First-principles data

- Ni2 Sn1 Ti2 (space group P4_2/mnm, no. 136): r2SCAN meta-GGA Ti-projected ⟨ω_ph⟩ 203 cm-1, Ni-projected ⟨ω_ph⟩ 187 cm-1, Sn-projected ⟨ω_ph⟩ 137 cm-1
- Co1 Ni1 Si1 (space group Pnma, no. 62): r2SCAN meta-GGA Co-projected ⟨ω_ph⟩ 212 cm-1, Ni-projected ⟨ω_ph⟩ 215 cm-1, Si-projected ⟨ω_ph⟩ 321 cm-1
- CoNi4 (space group R-3m): r2SCAN meta-GGA Co-projected ⟨ω_ph⟩ 201 cm-1, Ni-projected ⟨ω_ph⟩ 208 cm-1
- CaRhIn (space group Pnma): r2SCAN meta-GGA Ca-projected ⟨ω_ph⟩ 159 cm-1, Rh-projected ⟨ω_ph⟩ 111 cm-1, In-projected ⟨ω_ph⟩ 117 cm-1
- TcO2 (space group P21/c): r2SCAN meta-GGA Tc-projected ⟨ω_ph⟩ 252 cm-1, O-projected ⟨ω_ph⟩ 483 cm-1
- Li2C6H4O8S2·2H2O (space group P-1, no. 2): r2SCAN+rVV10 Li-projected ⟨ω_ph⟩ 360 cm-1, H-projected ⟨ω_ph⟩ 1683 cm-1, C-projected ⟨ω_ph⟩ 885 cm-1, O-projected ⟨ω_ph⟩ 489 cm-1, S-projected ⟨ω_ph⟩ 659 cm-1
- Ge1 Sc3 Se2 (space group Immm, no. 71): r2SCAN meta-GGA Sc-projected ⟨ω_ph⟩ 190 cm-1, Ge-projected ⟨ω_ph⟩ 180 cm-1, Se-projected ⟨ω_ph⟩ 152 cm-1
- O10 P2 Ti2 Zn1 (space group Fdd2, no. 43): r2SCAN meta-GGA Zn-projected ⟨ω_ph⟩ 156 cm-1, Ti-projected ⟨ω_ph⟩ 348 cm-1, P-projected ⟨ω_ph⟩ 635 cm-1, O-projected ⟨ω_ph⟩ 489 cm-1
- cubic CoSe2: r2SCAN meta-GGA phonon band centre 177 cm-1, Θ_D from the first moment of the phonon DOS 340 K, maximum phonon gap width Δω_max 11 cm-1, zero-point vibrational energy (ZPVE) 33.0 meV atom⁻¹, c_v at 298 K 0.323 J g⁻¹ K⁻¹; vs experimental value: Debye temperature 345 K (calorimetric, low-temperature specific heat)
- SrHBr (space group P4/nmm): r2SCAN meta-GGA Sr-projected ⟨ω_ph⟩ 112 cm-1, H-projected ⟨ω_ph⟩ 846 cm-1, Br-projected ⟨ω_ph⟩ 96 cm-1
- Hf1 Pb1 S4 Tl2 (space group C2/c, no. 15): r2SCAN+rVV10 Tl-projected ⟨ω_ph⟩ 45 cm-1, Pb-projected ⟨ω_ph⟩ 63 cm-1, Hf-projected ⟨ω_ph⟩ 105 cm-1, S-projected ⟨ω_ph⟩ 212 cm-1
- spinel Hf3N4: r2SCAN meta-GGA Hf-projected ⟨ω_ph⟩ 151 cm-1, N-projected ⟨ω_ph⟩ 512 cm-1
- LiPrO2 (space group P21/c): r2SCAN meta-GGA Li-projected ⟨ω_ph⟩ 412 cm-1, Pr-projected ⟨ω_ph⟩ 147 cm-1, O-projected ⟨ω_ph⟩ 362 cm-1
- ordered Hg0.2Cd0.8O (space group C2/m, no. 12): r2SCAN meta-GGA phonon band centre 211 cm-1, Θ_D from the first moment of the phonon DOS 406 K, maximum phonon gap width Δω_max 0 cm-1, zero-point vibrational energy (ZPVE) 39.3 meV atom⁻¹, c_v at 298 K 0.307 J g⁻¹ K⁻¹
- Sr2YBiO6 (space group P21/c): r2SCAN meta-GGA Sr-projected ⟨ω_ph⟩ 129 cm-1, Y-projected ⟨ω_ph⟩ 201 cm-1, Bi-projected ⟨ω_ph⟩ 166 cm-1, O-projected ⟨ω_ph⟩ 368 cm-1
- Ba1 Sb2 Zn2 (space group Pnma, no. 62): r2SCAN+rVV10 phonon band centre 111 cm-1, Θ_D from the first moment of the phonon DOS 212 K, maximum phonon gap width Δω_max 0 cm-1, zero-point vibrational energy (ZPVE) 20.6 meV atom⁻¹, c_v at 298 K 0.237 J g⁻¹ K⁻¹
- ordered CdTe0.5Se0.5 (space group P-4m2, no. 115): r2SCAN+rVV10 Cd-projected ⟨ω_ph⟩ 97 cm-1, Te-projected ⟨ω_ph⟩ 111 cm-1, Se-projected ⟨ω_ph⟩ 142 cm-1
- As1 Te1 (space group P-1, no. 2): r2SCAN+rVV10 phonon band centre 121 cm-1, Θ_D from the first moment of the phonon DOS 232 K, maximum phonon gap width Δω_max 71 cm-1, zero-point vibrational energy (ZPVE) 22.5 meV atom⁻¹, c_v at 298 K 0.237 J g⁻¹ K⁻¹
- monoclinic SrNb2O6: r2SCAN meta-GGA Sr-projected ⟨ω_ph⟩ 136 cm-1, Nb-projected ⟨ω_ph⟩ 253 cm-1, O-projected ⟨ω_ph⟩ 431 cm-1
- CuCo(PO4)2 (space group P21/m): r2SCAN+U phonon band centre 487 cm-1, Θ_D from the first moment of the phonon DOS 934 K, maximum phonon gap width Δω_max 195 cm-1, zero-point vibrational energy (ZPVE) 90.6 meV atom⁻¹, c_v at 298 K 0.625 J g⁻¹ K⁻¹
- Mn(SeO4)2 (space group C2/m): r2SCAN+rVV10 Mn-projected ⟨ω_ph⟩ 319 cm-1, Se-projected ⟨ω_ph⟩ 312 cm-1, O-projected ⟨ω_ph⟩ 453 cm-1
- Fe1 Mn1 Ni1 S3 (space group P2_1/m, no. 11): r2SCAN+rVV10 Ni-projected ⟨ω_ph⟩ 170 cm-1, Mn-projected ⟨ω_ph⟩ 171 cm-1, Fe-projected ⟨ω_ph⟩ 202 cm-1, S-projected ⟨ω_ph⟩ 240 cm-1
- Cl4 Na2 Pd1 (space group P4/ncc, no. 130): r2SCAN meta-GGA Na-projected ⟨ω_ph⟩ 147 cm-1, Pd-projected ⟨ω_ph⟩ 149 cm-1, Cl-projected ⟨ω_ph⟩ 175 cm-1
- Ho2 S3 (space group Pnma, no. 62): r2SCAN meta-GGA Ho-projected ⟨ω_ph⟩ 108 cm-1, S-projected ⟨ω_ph⟩ 244 cm-1
- Al1 Ba1 F1 Ge1 (space group P4/nmm, no. 129): r2SCAN meta-GGA phonon band centre 179 cm-1, Θ_D from the first moment of the phonon DOS 343 K, maximum phonon gap width Δω_max 12 cm-1, zero-point vibrational energy (ZPVE) 33.2 meV atom⁻¹, c_v at 298 K 0.363 J g⁻¹ K⁻¹
- YPtGe (space group Pnma): r2SCAN meta-GGA Y-projected ⟨ω_ph⟩ 139 cm-1, Pt-projected ⟨ω_ph⟩ 92 cm-1, Ge-projected ⟨ω_ph⟩ 169 cm-1
- BiCrWO6 (space group P42nm): r2SCAN+U Bi-projected ⟨ω_ph⟩ 107 cm-1, Cr-projected ⟨ω_ph⟩ 287 cm-1, W-projected ⟨ω_ph⟩ 192 cm-1, O-projected ⟨ω_ph⟩ 428 cm-1
- BaSrAs2 (space group P-62m): r2SCAN+rVV10 Ba-projected ⟨ω_ph⟩ 98 cm-1, Sr-projected ⟨ω_ph⟩ 101 cm-1, As-projected ⟨ω_ph⟩ 127 cm-1
- InSb-IV (space group Cmcm, no. 63): r2SCAN+rVV10 In-projected ⟨ω_ph⟩ 81 cm-1, Sb-projected ⟨ω_ph⟩ 92 cm-1
- GeV4Te4S4 (space group F-43m): r2SCAN meta-GGA Ge-projected ⟨ω_ph⟩ 190 cm-1, V-projected ⟨ω_ph⟩ 214 cm-1, Te-projected ⟨ω_ph⟩ 113 cm-1, S-projected ⟨ω_ph⟩ 252 cm-1
- YCu6O8Br (space group Fm-3m): r2SCAN meta-GGA phonon band centre 327 cm-1, Θ_D from the first moment of the phonon DOS 627 K, maximum phonon gap width Δω_max 12 cm-1, zero-point vibrational energy (ZPVE) 60.8 meV atom⁻¹, c_v at 298 K 0.466 J g⁻¹ K⁻¹
- Mo2 O23 P4 Si4 (space group P-1, no. 2): r2SCAN+U Mo-projected ⟨ω_ph⟩ 255 cm-1, Si-projected ⟨ω_ph⟩ 613 cm-1, P-projected ⟨ω_ph⟩ 655 cm-1, O-projected ⟨ω_ph⟩ 525 cm-1